[DFT-PBEsol] NaYOS (space group Pmm2): elastic Debye temperature = 186.2 K
[DFT-PBEsol] NbLuO4 (space group P21, No. 4): elastic Debye temperature = 478.4 K
[DFT-PBE] NbVC2 (space group P4/mmm, No. 123): elastic Debye temperature = 831.6 K
[DFT-PBE] AlCo (space group Pm-3m, No. 221), using the RuAl cell parameters: elastic Debye temperature = 430.1 K [expt.: unstrained AlCo (Pm-3m): Debye temperature 630 K (calorimetric, adiabatic low-temperature calorimetry)]
[DFT-PBE] B2 AuMg: elastic Debye temperature = 220.6 K
[DFT-r2SCAN] bct Sn (space group I4/mmm, No. 139): elastic Debye temperature = 101.4 K [expt.: Sn (I41/amd): Debye temperature 200 K (compiled low-temperature limit)]
[PET-OMAD-S (machine-learned potential)] SnSi5 (space group Imm2, No. 44): elastic Debye temperature = 412.9 K
[optB88-vdW] tetragonal PdBi2: elastic Debye temperature = 122.5 K [expt.: Debye temperature 136 K (calorimetric, low-temperature specific heat)]
[PET-MAD-S 1.6 (machine-learned potential)] Al6AsSb5 (space group Cm, No. 8): elastic Debye temperature = 287.5 K
[DFT-PBE] AlNaK2As2 (space group Ibam, No. 72): elastic Debye temperature = 248.6 K
[DFT-PBEsol] CuCNTe (space group R3m, No. 160): elastic Debye temperature = 223.2 K
[DFT-PBEsol] CdPbSe2 (space group P4/mmm, No. 123): elastic Debye temperature = 210.9 K
[DFT (LDA)] wurtzite AlAs (space group P63mc): elastic Debye temperature = 381.4 K [expt.: AlAs (sphalerite, F-43m): Debye temperature 400 K]
[PET-OMAD-S (machine-learned potential)] Sn2CSi5 (space group Cmm2, No. 35): elastic Debye temperature = 403.1 K
[DFT-PBE] w-BN: elastic Debye temperature = 1893 K [expt.: Debye temperature 1460 K (w-BN (wurtzite))]
[DFT-PBEsol] In2IrLi (space group Fm-3m, No. 225): elastic Debye temperature = 265.1 K
[DFT-r2SCAN] AlGaNP (space group Pmm2, No. 25): elastic Debye temperature = 586.5 K
[DFT-r2SCAN] hexagonal GaN: elastic Debye temperature = 632.1 K [expt.: Debye temperature 592 K (calorimetric, T→0 limit from published cryogenic heat capacities)]
[SevenNet-0 (machine-learned potential)] Ge11Sn (space group Cm, No. 8): elastic Debye temperature = 161.0 K
[revPBE] AlYN2 (space group P3m1, No. 156): elastic Debye temperature = 449.7 K
[PET-OMat-S (machine-learned potential)] TiNbS4 (space group P21/c): elastic Debye temperature = 434.3 K
[DFT-PBE] MoWCSi (space group P3m1, No. 156): elastic Debye temperature = 552.7 K
[SevenNet-l3i5 (machine-learned potential)] Zr2N2O (space group I4/mmm): elastic Debye temperature = 356.0 K
[DFT-r2SCAN] AlGa3In2N6 (space group P3m1, No. 156): elastic Debye temperature = 534.8 K